{"compound": "WC-type MoN", "space_group": "P-6m2", "system": "(11-20) surface, 7.2 Å film", "method": "PBE", "density of electronic states g(E) within roughly 0.2 eV on either side of the Fermi level [states/eV per atom]": 0.684}
{"compound": "(010)-oriented HfTa2NbO8 surface", "space_group": "Imm2, No. 44", "system": "10.5 Å film", "method": "PBE", "density of electronic states g(E) within roughly 0.2 eV on either side of the Fermi level [states/eV per atom]": 0.394}
{"compound": "GaAl4P5", "space_group": "Cm, No. 8", "system": "Si replacing Al (SiAl) (site 1 of 2), 1 in 12", "method": "r2SCAN+rVV10", "calculated widest DOS gap near the Fermi level EF [eV]": 1.759, "calculated energy gap between occupied and unoccupied states [eV]": 0.000}
{"compound": "(001)-oriented Pd surface", "space_group": "Fm-3m, No. 225", "system": "5.9 Å film", "method": "PBE+SOC", "density of electronic states g(E) within roughly 0.2 eV on either side of the Fermi level [states/eV per atom]": 2.171}
{"compound": "Al5As4Sb", "space_group": "R3m, No. 160", "system": "Si replacing Al (SiAl) (site 1 of 5), 1 in 20", "method": "LDA", "remark": "doubtful", "total spin magnetic moment of the cell [Bohr magnetons]": 0.491, "maximum site-projected spin moment [Bohr magnetons]": 0.132}
{"compound": "rhombohedral BN", "method": "r2SCAN+rVV10", "calculated widest DOS gap near the Fermi level EF [eV]": 4.608, "calculated energy gap between occupied and unoccupied states [eV]": 4.608, "experimental value": "optical gap = 5.95 eV (3-layer polytype, 8 K, micro-photoluminescence)"}
{"compound": "SnGeSeTe", "space_group": "P4mm", "system": "(110) surface, 5.9 Å film", "method": "HSE06@PBE", "remark": "doubtful: the step to a band edge, which was taken from another method's bands, may not hold here", "calculated minimum direct energy gap [eV]": 1.305}
{"compound": "(11-20)-oriented BGaAlSb3 surface", "space_group": "P3m1, No. 156", "system": "6.2 Å film", "method": "PBEsol", "specific surface energy [J/m2]": 0.42}
{"compound": "Cd2HfTiO6", "space_group": "R3", "method": "SevenNet-l3i5 (machine-learned potential)", "B0 [GPa]": 155}
{"compound": "CdZnP2S6", "space_group": "C2", "method": "rev-vdW-DF2", "average volume per atom [Å³/atom]": 21.1}
{"compound": "In3As2Sb", "space_group": "P3m1, No. 156", "system": "Si replacing Sb (SiSb), 1 in 4", "method": "PBEsol", "lattice parameter a [Å]": 4.360, "cell length c [Å]": 10.80, "⟨dNN⟩ (dopant site, 4-fold coordination) [Å]": 2.571, "relative change in mean atomic volume [%]": -2.306}
{"compound": "TiPtSi2", "space_group": "Pmn2_1, No. 31", "method": "SevenNet-l3i5 (machine-learned potential)", "average volume per atom [Å³/atom]": 14.8}
{"compound": "(010)-oriented ScMnNi2P2 surface", "space_group": "Pmc2_1, No. 26", "system": "13.7 Å film", "method": "PBEsol", "electron work function [eV]": 3.15}
{"compound": "(10-10)-oriented Pb3STe2 surface", "space_group": "P-3m1, No. 164", "system": "7.8 Å film", "method": "PBEsol", "calculated energy band gap [eV]": 0.54}
{"compound": "Fe", "system": "(001) film, about 9 Å thick, with Cu for the outermost Fe", "method": "LDA (VWN)", "density of electronic states g(E) within roughly 0.2 eV on either side of the Fermi level [states/eV per atom]": 0.956, "spin polarisation in the vicinity of the Fermi level [%]": -44.64, "maximum site-projected spin moment [Bohr magnetons]": 2.437}
{"compound": "Janus SnSSe", "method": "LDA", "E_f [eV per atom]": -0.42}